- fcc aluminum: PBEsol+D3 volume per atom 15.9 Å^3/atom [experiment: volume 16.60 Å³/atom (diffraction)]
- Re$_{3}$P$_{2}$S$_{3}$ (space group P-62m): DFT (PBE) formation energy 0.11 eV/atom